Formula  Space group  Case  Theory  Remark  Result  experiment
CuHf2Sb3  P-4m2  -  PBEsol  -  formation energy -0.40 eV atom⁻¹  -
Heusler SnCo2Ti  Fm-3m, cubic  -  WC  -  magnetization M 0.50 μ_B/atom  saturation moment per atom = 0.5 μB (L2_1 Heusler)
tellurium dioxide  C2, monoclinic  -  LDA  -  calculated smallest direct gap 2.579 eV  TeO2 (alpha-TeO2 (paratellurite), P41212): smallest direct gap = 3.79 eV (powder, diffuse reflectance spectroscopy)
Cu6Ga  R-3m  -  MACE-MPA-0 (machine-learned potential)  -  atomic volume 12.5 Å3/atom  -
TaNO2F6  C2/m, monoclinic  under 1 GPa pressure  optPBE-vdW  -  calculated smallest direct gap 3.459 eV  -
PdCoAs  P4/nmm, tetragonal  -  PET-OMat-S (machine-learned potential)  -  formation energy -0.33 eV atom⁻¹  -
NiPt3Co2Fe6  Amm2, orthorhombic  under biaxial strain of +2.25% in the (100) plane, other dimensions fixed  PBEsol  -  mean density of states in a window of roughly ±0.4 eV centred on E_F 0.998 states/eV per atom; spin polarization ratio near the Fermi energy -43.90 %; largest local spin magnetic moment μ_spin 2.822 Bohr magnetons; mean in-plane stress (negative in compression) 8.982 GPa  -
Ni2RhTa  P4/mmm, tetragonal  -  PET-OMat-S (machine-learned potential)  -  min. optical phonon freq. at Γ (imag. as negative) 125.4 cm-1  -
C24H10F24N10Co2  P-1, triclinic  -  rVV10  -  bulk modulus B_0 11 GPa  -
Ta2TiWO8  Cm, monoclinic  -  PET-OMat-S (machine-learned potential)  -  atomic volume 13.6 Å3/atom  -
WTiCo8Al2  P3m1  -  PBEsol  -  atomic volume 11.5 Å3/atom  -
GaIr2Mn  Fm-3m, cubic  -  MACE-MPA-0 (machine-learned potential)  -  bulk modulus B_0 237 GPa  -
Sn3S3Se2Te  P3m1, trigonal  under biaxial strain of -0.8% in the (0001) plane  r2SCAN+rVV10  doubtful: the average over energy may be far from the value at the Fermi level itself, and can even change the other way  mean density of states in a window of roughly ±0.2 eV centred on E_F 0.137 states/eV per atom  -
AgMo4GeC2  P-6m2, hexagonal  -  HSE06  -  elastic constant C33 297.7 GPa; elastic constant C44 73.52 GPa; Poisson's ratio ν_H in the Hill approximation 0.317; polycrystalline longitudinal sound velocity 5.971 km/s; transverse wave speed c_T in a polycrystalline solid 3.092 km/s; Θ_D (elastic) 432.9 K  -
SnIn2AgAu2  R3m, rhombohedral  under biaxial strain of -2.4% in the (0001) plane  r²SCAN  -  mean density of states in a window of roughly ±0.2 eV centred on E_F 0.318 states/eV per atom; mean in-plane stress (negative in compression) -1.977 GPa  -
AuAs3O6  P2/m, monoclinic  -  r²SCAN  without LO-TO splitting  highest-frequency Γ mode without LO–TO splitting 639 cm-1  -
Mg4SSe3  Pmm2, orthorhombic  -  r²SCAN  -  formation energy -1.51 eV atom⁻¹  -
CdTi4SiC2  P-6m2, hexagonal  using the Ti4InSiC2 cell parameters  HSE06  -  calculated energy band gap 0.00 eV  -
PdNiSrGeSi  Pma2, orthorhombic  -  MACE-MPA-0 (machine-learned potential)  without LO-TO splitting  highest-frequency Γ mode without LO–TO splitting 266 cm-1  -
CuRb2Br7  I4/mmm, tetragonal  -  LDA  doubtful: it includes the strain energy of another functional's geometry  formation energy -1.08 eV atom⁻¹  -
AlGa4NAs4  R3m  -  r²SCAN  -  formation energy -0.37 eV atom⁻¹  -
SnGeO4  Cmmm, orthorhombic  -  SevenNet-0 (machine-learned potential)  -  atomic volume 11.1 Å3/atom  -
Ca3SrNb2O9  P-3m1  -  PBEsol  -  atomic volume 14.8 Å3/atom  -
Au2BaSi  P63/mmc, hexagonal  -  PBEsol  -  min. optical phonon freq. at Γ (imag. as negative) 34.20 cm-1  -